DFT results

crystal & space group & case & theory & volume [Å³ per atom] & expt. \\
\hline
monoclinic AlGa$_3$N$_3$Sb & #6 & - & PET-MAD-S 1.6 (machine-learned potential) & 15.7 & - \\
trigonal Sc$_2$S$_2$Te & #164 & - & r2SCAN & 23.0 & - \\
rhombohedral Bi$_2$Sr$_3$Se$_6$ & #166 & - & r2SCAN+D3(BJ) & 29.7 & - \\
orthorhombic Ga$_2$Au$_2$Sr & #70 & - & PBEsol & 22.2 & - \\
orthorhombic CO & #62 & at a pressure of 2 GPa & HSE06+D3 & 16.8 & - \\
AmO2 & P42/mnm & - & r2SCAN & 14.9 & AmO2 (Fm-3m): volume = 12.95 Å³/atom (diffraction) \\
orthorhombic SnK$_2$As$_2$ & #72 & ε_[010] = +0.8%, uniaxial & CHGNet 0.3.0+D3(BJ) (machine-learned potential) & 31.4 & - \\
zircon-type ScVO4 & I41/amd & -1.5% biaxial strain in the (110) plane & MACE-MPA-0 (machine-learned potential) & 12.1 & unstrained ScVO4 (I41/amd): volume = 11.79 Å³/atom (296 K, diffraction) \\
tetragonal Ga$_2$Ir$_2$Fe$_2$TiZr & #82 & - & r2SCAN & 14.1 & - \\
SnPb4Se5 & R-3m & - & GFN1-xTB (tight binding) & 25.2 & - \\
Mn3CoPd2 & P4/mmm & - & PBEsol & 13.4 & - \\
simple cubic Sb & - & - & WC & 28.8 & volume = 31.55 Å³/atom (diffraction) \\
orthorhombic Ti$_4$CN$_3$ & #65 & - & r2SCAN & 9.7 & - \\
Pd & - & (111) biaxial strain, ε = +1.5% & LAK & 16.6 & unstrained Pd (Fm-3m): volume = 14.71 Å³/atom (diffraction) \\
orthorhombic PtNi & #38 & - & r2SCAN & 13.3 & - \\
UTl3 & Pm-3m & - & MACE-MPA-0 (machine-learned potential) & 27.0 & volume = 25.76 Å³/atom (diffraction) \\